DFT results

Formula & Space group & System & Theory & Remark & Theoretical band gap [eV] & expt. \\
\hline
wurtzite LaN & P63mc & - & HSE06 & - & 2.20 & - \\
EuAl2 & Fd-3m & - & LDA (VWN) & - & 0.00 & - \\
AlGa$_{3}$As$_{2}$Sb$_{2}$ & Pmm2 & - & PBEsol & doubtful: the gap is so narrow that the bands may be crossed or inverted & 0.07 & - \\
GeSiN$_{2}$O & Cm & - & HSE06@PBE & - & 5.15 & - \\
B20 CoGe & P2$_{1}$3 & at 8 GPa & r2SCAN & - & 0.00 & CoGe (P213) at ambient pressure: band gap 0 eV (metallic, no gap) \\
GeSi$_{3}$ & Cm & uniaxially strained by -1% along [001] & vdW-DF-cx & - & 0.29 & - \\
rock-salt PbTe & Fm-3m & +2.4% uniaxial strain along [001], other dimensions held & PBE0@PBE & - & 1.61 & unstrained PbTe (Fm-3m): band gap 0.3 eV (approximate) \\
MoWO$_{6}$ & Cmm2 & uniaxially strained by +0.5% along [010] & PBEsol & - & 1.07 & - \\
BiNaO$_{2}$ & C2/c & under uniaxial strain of +1.5% in the [001] direction, other dimensions fixed & HSE06@PBE & - & 1.96 & - \\
SiGe & P3m1 & uniaxially strained by +1% along [1$\bar{1}$00] & GLLB-SC & - & 0.54 & Si0.5Ge0.5 (alloy, amorphous): optical gap 1.43 eV (film, hydrogenated a-Si,Ge:H, about 50 at.% Ge, magnetron sputtered, Tauc plot) \\
AuScF4 & R-3m & - & revPBE & - & 0.74 & - \\
Ag3AlGa2S3Se3 & Cm & - & HSE06 & - & 0.00 & - \\